When CrSbBr₆ [C2, #5] is calculated with r2SCAN+U+rVV10, the volume is 30.4 Å^3/atom.
When Rb₃Pu(PO₄)₂ [C2/m, #12] is calculated with r2SCAN, the volume is 16.9 Å^3/atom.
We ran r2SCAN on Rb₃AsO₃S [P2₁/m, #11] and found that its volume is 22.9 Å^3/atom.
We ran r2SCAN+rVV10 on 4H-cadmium bromide and found that its volume is 28.7 Å^3/atom.
When SrLa₅Ag₆ [Cmmm, #65] is calculated with r2SCAN, the volume is 28.0 Å^3/atom.
We ran r2SCAN on Y₈CuSe₄S₃ [R-3m, #166] and found that its volume is 22.9 Å^3/atom.
We ran r2SCAN on Cu₃Te₂ [P4mm, #99] and found that its volume is 19.6 Å^3/atom.
We ran r2SCAN on Ti8Sn [I4/mmm] and found that its volume is 17.7 Å^3/atom.
When TaAsO₄ [C2/m, #12] is calculated with r2SCAN+rVV10, the volume is 13.9 Å^3/atom.
When thorium diantimonide [P4/nmm, #129] is calculated with r2SCAN+rVV10, the volume is 29.5 Å^3/atom. In the lab, it shows a volume of 28.97 Å³/atom (diffraction).
We ran r2SCAN+rVV10 on Ba₄AuS₃ [Pmmm, #47] and found that its volume is 33.5 Å^3/atom.
When Mn₂TiGa [Fm-3m, #225] is calculated with r2SCAN, the volume is 14.2 Å^3/atom.
We ran r2SCAN on NbMnCo₂ [P4/mmm, #123] and found that its volume is 13.3 Å^3/atom.
We ran r2SCAN+U on Sr₈Mg₃FeMo₄O₂₄ [C2/m, #12] and found that its volume is 12.3 Å^3/atom.
We ran r2SCAN on Pt₂CuIn [I4/mmm, #139] and found that its volume is 15.4 Å^3/atom.
We ran r2SCAN on CuTi₅S₁₀ [P-1, #2] and found that its volume is 18.4 Å^3/atom.